Computed values

Within r2SCAN, tetragonal La₂In₈Al (space group P4/mmm) is found to have a volume per atom of 26.6 Å^3/atom.
Within r²SCAN+U, tetragonal Sr₈Fe₈O₂₃ (space group I4/mmm) is found to have a volume per atom of 11.8 Å^3/atom. Experiment gives it a volume of 11.79 Å³/atom (diffraction).
Within r2SCAN, tetragonal ErNi₄P₂ (space group P4₂/mnm) is found to have a volume per atom of 12.5 Å^3/atom.
Within r2SCAN, orthorhombic CrFe₅Al₆ (space group Cmmm) is found to have a volume per atom of 13.0 Å^3/atom.
Within r2SCAN, triclinic NaAuF₅ (space group P-1) is found to have a volume per atom of 14.3 Å^3/atom.
Within r²SCAN+U, CaNi2O4 (space group Pbcm) is found to have a volume per atom of 10.1 Å^3/atom.
Within r2SCAN, SrMnNiGe2 (space group I-4m2) is found to have a volume per atom of 18.8 Å^3/atom.
Ba4Ru3NbO12 (space group R-3m) was studied in r2SCAN, where its volume per atom equals 13.8 Å^3/atom.
Within r2SCAN, monoclinic Mo₂Cr₄Al₃C₃ (space group C2/c) is found to have a volume per atom of 11.8 Å^3/atom.
triclinic Ag₆AuF₁₂ (space group P-1) was studied in r2SCAN, where its volume per atom equals 15.2 Å^3/atom.
Ti5MoBi2 (space group I4/mmm) was studied in r2SCAN, where its volume per atom equals 18.4 Å^3/atom.
hexagonal CsYb₃Se₄ (space group P6₃/mmc) was studied in r²SCAN+rVV10, where its volume per atom equals 28.3 Å^3/atom.